DFT results

With revPBE, we obtain for KFe₂As₂ [I4/mmm, no. 139] a density of states within about 0.2 eV of the Fermi level of 0.792 states/eV per atom, a spin polarisation near the Fermi level of -63.87 % and a largest spin moment on one atom of 0.966 μB.
Calculations on an isolated sheet of niobium diselenide [R3̄m, no. 166] (N = 3 layers) with optB88-vdW yield a work function of 5.21 eV. When NbSe2 (P63/mmc) is measured, the work function is 5.9 eV.
With PW91, we obtain for the TaNbAsP (010) surface [Imm2, no. 44] (d_slab = 3.4 Å) (remark: doubtful: the gap is so narrow that the bands may be crossed or inverted) a calculated smallest direct gap of 0.030 eV.
Calculations on Hf3ZrN4 [Pm-3m] with PBEsol yield a density of states within about 0.4 eV of the Fermi level of 0.308 states/eV per atom and an energy of mixing from HfN and ZrN in the Fm-3m structure of 2.163 meV/atom.
With LDA, we obtain for the sodium nitrite (010) surface [Imm2, no. 44] (d_slab = 10.8 Å) an ionization potential of 6.44 eV.
Calculations on the (11-20) surface of CsKBr2 [R-3m] (9.9 Å film) with WC yield an electron affinity of 1.69 eV.
Calculations on InGaSSe [P3m1, no. 156] with PBE+D3(BJ) yield a calculated widest gap near the Fermi level of 0.776 eV and a calculated gap between filled and empty levels of 0.776 eV.
Calculations on the Ga₂InAsSb₂ (112̄0) surface [P3m1, no. 156] (d_slab = 4.3 Å) with PBEsol yield a mean distance to the nearest neighbour of 2.547 Å, a distance between the film's outermost nuclei of 3.183 Å and a shortest distance between two atoms of 2.403 Å.
With PBEsol, we obtain for Ba₂HfZrO₆ [P4/mmm, no. 123] a formation energy of -3.44 eV per atom.
With PBEsol, we obtain for the CaF2-type platinum dialuminide (111) surface (d_slab = 10.2 Å) a density of states within about 0.2 eV of the Fermi level of 0.385 states/eV per atom.
Calculations on a Bi_S center in a sheet of WSSe (1/12 substitution) with PW91 (remark: doubtful) yield a net spin moment of the cell of 1 μB.
With PBE, we obtain for the (100) surface of Ga5As4Sb [Imm2] (8.2 Å film) (remark: doubtful: it includes the strain energy of another functional's geometry) a surface energy of 0.52 J/m².
With PBE, we obtain for Zr₂Si₂SO₇ [Cm, no. 8] a volume of 12.7 Å³ per atom.
With PET-MAD-S 1.6 (machine-learned potential), we obtain for a V_Al⁰ center in Nb₂AlC MAX phase (32-atom supercell, referenced to the pure elements) a formation energy of 3.14 eV.
Calculations on the C49 titanium disilicide (001) surface (d_slab = 8.9 Å) with PBE yield a work function of 4.50 eV. As measured, TiSi2 (Fddd) has a work function of 3.95 eV.
With LDA, we obtain for an isolated sheet of GeIn₂Te₄ [R3m, no. 160] (1-layer slab) a density of states within about 0.2 eV of the Fermi level of 0.239 states/eV per atom.